First-principles data

According to DFT-PBEsol, HfTiV₂O₈ (#6) has a net moment of 0.17 μB per atom.

At the DFT-PBEsol level, Mn₃FeF₈ (#10) shows a net moment of 0.08 μB per atom.

When NiFe (alloy, Fm-3m) is measured, the saturation moment per atom is 1.64 μB (magnetic induction). According to DFT-PBE, tetrataenite (NiFe) (started as Cmmm) has a net moment of 1.63 μB per atom.

According to DFT-PBE, MnFe₂CoNi₈ (#12) has a net moment of 1.26 μB per atom.

At the DFT-PBEsol level, CoNiB (#69) shows a net moment of 0.19 μB per atom.

As measured, SrRuO3 (perovskite) has a saturation moment per atom of 0.32 μB (approximate, ground state). At the rev-vdW-DF2 level, SrRuO3 (I4/mcm) shows a net moment of 0.36 μB per atom.

According to DFT-PBE, Mn5Si3-type pentavanadium trisilicide has a net moment of 0.10 μB per atom.

At the PBE+U level, Bi2FeAlO6 (R3) (-2% biaxial strain in the (0001) plane) (remark: not the ground state) shows a net moment of 0.50 μB per atom.

According to DFT (LDA), ScVZn₂ (#123) (+1.2% shear strain between [100] and [001]) has a net moment of 0.30 μB per atom.

According to PW91, CaCu5-type lanthanum pentanickel (#191) has a net moment of 0.24 μB per atom.

According to optB88-vdW, Y166 (YMn₆Sn₆) (#191) has a net moment of 0.94 μB per atom.

In the lab, Fe0.75Co0.25 (alloy, Im-3m) shows a saturation moment per atom of 2.45 μB (magnetization). At the revPBE level, Fe₃Co (#65) shows a net moment of 2.19 μB per atom.

According to PBE+U, α-VSO₅ (#85) (spins ferromagnetic) has a net moment of 0.14 μB per atom.

According to DFT-HSE06, CsFeTe₂ (#15) has a net moment of 0.00 μB per atom.

According to DFT-PBEsol, MnPtGeSi (P21) has a net moment of 0.29 μB per atom.

According to DFT (LDA), FePtPdNi (#47) (+1.5% biaxial strain in the (010) plane, other dimensions held) has a net moment of 1.15 μB per atom.

In experiments on Fe3Sn (P63/mmc), the net moment is 1.7 μB/atom (at 2 K, by SQUID magnetometry, on a single crystal). At the DFT-PBEsol level, hexagonal Fe₃Sn shows a net moment of 1.72 μB per atom.

In experiments on SrFeO3 (Pm-3m), the saturation moment per atom is 0.7 μB (in a saturating field, 4 K, pulsed-field magnetization along [111]). At the revTPSS level, cubic strontium ferrate(IV) (spins ferromagnetic) shows a net moment of 0.69 μB per atom.

At the vdW-DF level, Li₂FeO₃ (#12) shows a net moment of 0.33 μB per atom.

According to DFT-r2SCAN, Bi₂Mn₂O₇ (#12) has a net moment of 0.76 μB per atom.

According to DFT-PBEsol, WFe (Cmmm) (-2.4% biaxial strain in the (001) plane) has a net moment of 0.00 μB per atom.

At the DFT-PBEsol level, Fe₁₃Co₃ (#123) shows a net moment of 2.25 μB per atom.

According to DFT-PBE, T′-phase neodymium cuprate has a net moment of 0.81 μB per atom.

At the DFT-PBEsol level, MnFe₂Pd₄Ni₅ (#25) (+1% biaxial strain in the (001) plane) shows a net moment of 1.19 μB per atom.